Computed values

With r2SCAN meta-GGA, we obtain for Hf<sub>3</sub>CoGa<sub>3</sub> intermetallic (C2/m, monoclinic) an average volume per atom of 17.1 Å³/atom. With GGA-PBEsol, we obtain for the (001) face of tin sulfide (Sn<sub>4</sub>S<sub>5</sub>) (I4/m, tetragonal) (d<sub>slab</sub> = 8.3 Å) a D(E) averaged from about 0.2 eV below to about 0.2 eV above E<sub>F</sub> of 0.458 states/eV per atom. Calculations on tungsten incorporated on the germanium sublattice in chalcopyrite zinc germanium phosphide (1 out of 10) with rVV10 (remark: doubtful) yield a calculated largest energy gap near the Fermi level of 0.448 eV. In experiments on undoped ZnGeP2 (I-42d), the band gap is 2.2 eV. Calculations on the (110) face of niobium palladium silicide (NbPdSi) (Pnma, orthorhombic) (d<sub>slab</sub> = 8.1 Å) with r2SCAN meta-GGA yield a surface formation energy of 2.34 J/m2. With HSE06 hybrid DFT, we obtain for potassium incorporated on the barium sublattice in barium indate (C2/m, monoclinic) (25% K substitution) a length of lattice vector a of 11.79 Å, a b lattice parameter of 4.306 Å, a cell parameter along the c axis of 6.375 Å, a mean dopant–neighbour distance over the 7 closest atoms of 2.897 Å and a relative change in mean atomic volume of -1.392 %. With HSE06 hybrid DFT, we obtain for the (110) face of scandium indium manganese selenide (ScInMnSe<sub>3</sub>) (Cmcm, orthorhombic) (d<sub>slab</sub> = 11.1 Å) (remark: not the ground state) a max. atomic spin moment m<sub>s</sub> of 4.333 μ_B. With BEEF-vdW, we obtain for a neutral zinc monovacancy (site 3 of 5) in CdZn<sub>5</sub>S<sub>4</sub>Se<sub>2</sub> (Pm, monoclinic) (24-site supercell, all Δμ = 0 relative to the elemental phases) a formation energy E<sub>f</sub> of 3.74 eV. Calculations on a neutral nitrogen monovacancy (site 1 of 2) in yttrium hafnium nitride (YHf<sub>5</sub>N<sub>6</sub>) (C2/m, monoclinic) (36-atom host supercell) with GGA-PBEsol yield a D(E) averaged from about 0.4 eV below to about 0.4 eV above E<sub>F</sub> of 0.301 states/eV per atom. Calculations on the (110) face of Au<sub>2</sub>Sn intermetallic (I4/mmm, tetragonal) (d<sub>slab</sub> = 13.1 Å) with r2SCAN meta-GGA yield a surface formation energy of 0.45 J/m2. With PET-MAD-S 1.6 (machine-learned potential), we obtain for CaTi<sub>2</sub>Ir<sub>3</sub> intermetallic (P4/mmm, tetragonal) (remark: without LO-TO splitting) a highest Γ-point phonon frequency of 328 cm-1. With LDA (VWN), we obtain for AuCu3-type TmPt<sub>3</sub> a D(E) averaged from about 0.2 eV below to about 0.2 eV above E<sub>F</sub> of 4.229 states/eV per atom, a mean carrier speed at the Fermi energy of 0.858 10⁵ m/s, a degree of spin polarisation around E<sub>F</sub> of -81.99 % and a max. atomic spin moment m<sub>s</sub> of 1.627 μ_B. Calculations on silver incorporated on the nickel sublattice (site 4 of 4) in RuCo<sub>7</sub>Ni<sub>4</sub> intermetallic (P3m1, trigonal) (8.33% Ag substitution) with GGA-PBEsol yield a D(E) averaged from about 0.4 eV below to about 0.4 eV above E<sub>F</sub> of 1.119 states/eV per atom, a degree of spin polarisation around E<sub>F</sub> of -47.34 %, a cell spin magnetic moment of 39.03 μ_B and a max. atomic spin moment m<sub>s</sub> of 1.689 μ_B. Calculations on B1 chromium nitride (001) (d<sub>slab</sub> = 18.2 Å) with TM (remark: not the ground state) yield a net magnetization of 1.35 μ_B/atom. Calculations on scandium indium sulfide (ScInS<sub>3</sub>) (Cc, monoclinic) with r²SCAN+D3(BJ) yield a calculated largest energy gap near the Fermi level of 1.998 eV and a calculated occupied-unoccupied gap of 1.998 eV. Calculations on the (100) face of CuAl<sub>11</sub> intermetallic (C2/m, monoclinic) (d<sub>slab</sub> = 21.7 Å) with AM05 yield a work function φ of 3.83 eV. Calculations on the (001) surface of Sc6AlN7 (C2/m) (13.8 Å film) with HSE06 hybrid DFT yield an electron affinity χ of 2.68 eV. With r²SCAN+D3(BJ)-ATM, we obtain for Sb substituting for V in LuVO4 (C2/c) (1 in 4) a calculated largest energy gap near the Fermi level of 3.081 eV and a calculated occupied-unoccupied gap of 3.081 eV. In experiments on undoped LuVO4 (I41/amd), the band gap is 3.76 eV (optical absorption). Calculations on yttrium incorporated on the scandium sublattice in CsCl-type ScAu (1 out of 16) with HSE06 hybrid DFT yield a D(E) averaged from about 0.4 eV below to about 0.4 eV above E<sub>F</sub> of 0.506 states/eV per atom. Calculations on TaNi<sub>3</sub> intermetallic (P6<sub>3</sub>/mmc, hexagonal) with optB88-vdW yield a D(E) averaged from about 0.4 eV below to about 0.4 eV above E<sub>F</sub> of 0.517 states/eV per atom. With r2SCAN meta-GGA, we obtain for La3Ni2Au2 (P-1) a D(E) averaged from about 0.4 eV below to about 0.4 eV above E<sub>F</sub> of 0.723 states/eV per atom. Calculations on cesium magnesium potassium telluride (CsMgKTe<sub>2</sub>) (C2/m, monoclinic) with r2SCAN meta-GGA yield an average volume per atom of 43.5 Å³/atom. With r2SCAN meta-GGA, we obtain for ZrPd<sub>6</sub>In intermetallic (P4/mmm, tetragonal) a length of lattice vector a of 4.004 Å, a cell parameter along the c axis of 7.980 Å, a density ρ of 10.96 g/cm³, a mean NN distance of 2.815 Å and a Zr–neighbour distance averaged over the 12 closest atoms of 2.816 Å. Calculations on a neutral cobalt monovacancy (site 1 of 3) in NbMoCo<sub>4</sub> intermetallic (R-3m, rhombohedral) (36-site supercell, all Δμ = 0 relative to the elemental phases) with GGA-PBEsol yield a formation energy E<sub>f</sub> of 1.83 eV. Calculations on InGaAl8N4P6 (#8) with GGA-PBEsol yield a calculated band-gap energy of 0.00 eV.